We ran PET-OMAD-S (machine-learned potential) on Si5C3 (P-43m, no. 215) and found that its volume is 12.5 Å³ per atom.

When a neutral Si vacancy defect (site 3 of 3) in HfSi3O8 (P2, no. 3) (24 atoms per supercell) is calculated with PBE, the net spin moment of the cell is 3.999 μB and the largest spin moment on one atom is 0.440 μB.

We ran r²SCAN+rVV10 on ordered PtS0.75Se1.25 (P3m1, no. 156) and found that its density of states within about 0.4 eV of the Fermi level is 0.172 states/eV per atom.

When N at the O position (site 4 of 4) in ordered Mg0.25Zn0.75O (Pm, no. 6) (25% N doping) is calculated with PBE0 (remark: doubtful), the theoretical widest gap near the Fermi level is 1.578 eV, the net spin moment of the cell is 0.167 μB and the largest spin moment on one atom is 0.076 μB. In experiments on Mg0.25Zn0.75O (alloy, wurtzite, P63mc), the band gap is 3.8 eV (film, 300 K, optical absorption).

We ran r²SCAN+rVV10 on Sn at the In position (site 2 of 3) in AlIn5As4P2 (Pmm2, no. 25) (substituted fraction x = 1/10) (remark: doubtful: it includes the strain energy of another functional's geometry) and found that its substitution energy is 1.18 eV.

We ran PET-OMat-S (machine-learned potential) on GaAlPN (I212121) and found that its bulk modulus is 115 GPa.

When Pb4SSe2Te (Cm) is calculated with rev-vdW-DF2, the mean spacing of the layers is 6.052 Å.

When the (001) face of GaCsS2-mC16 (13.8-Å-thick slab) is calculated with MACE-MPA-0+D3(BJ) (machine-learned potential), the surface energy is 0.53 J/m².

When ordered In0.5Ga0.5Se (R3m, no. 160) is calculated with PET-OMAD-S+D3(BJ) (machine-learned potential), the volume is 25.0 Å³ per atom.

When a neutral Ru vacancy (site 1 of 5) in Ta6NbRu5Cu2 (Pm) (28-atom cell) is calculated with r²SCAN, the density of states within about 0.4 eV of the Fermi level is 0.578 states/eV per atom.

When a neutral In vacancy defect in zinc thioindate (Fd-3m, no. 227) (28-atom simulation cell, with respect to the elemental phases) is calculated with PBEsol (remark: doubtful: it includes the strain energy of another functional's geometry), the formation energy is 4.69 eV.

When a sheet of Sb2SeTe2 (R3m) (2 layers) is calculated with PBE+D3(BJ) (remark: doubtful), the ionization potential is 5.27 eV.

We ran HSE06@PBE on a sheet of GeTe (Ibam) (2 layers) (remark: doubtful: the step to a band edge, which was taken from another method's bands, may not hold here) and found that its electron affinity is 4.44 eV. Experiment gives GeTe (R3m) an electron affinity of 4.2 eV (2e+20 carriers per cm³, from Al-Al2O3-GeTe junction, tunnelling).

We ran LDA on a two-dimensional (2D) nanosheet of titanium disulphide (P-3m1, no. 164) (3-layer) (remark: doubtful) and found that its density of states within about 0.2 eV of the Fermi level is 0.184 states/eV per atom.

We ran LDA on Ag3Li (I4/mmm, no. 139) and found that its density of states within about 0.2 eV of the Fermi level is 0.285 states/eV per atom and its mean Fermi velocity is 10.88 10⁵ m/s.

We ran PBEsol on Pb at the Tl position in AlTlPAs (P3m1, no. 156) (substituted fraction x = 1/9) and found that its lattice constant a is 4.103 Å, its lattice constant c is 6.855 Å, its mean distance from the doped site to its 4 nearest neighbours is 2.679 Å and its change in volume per atom is 0.471 %.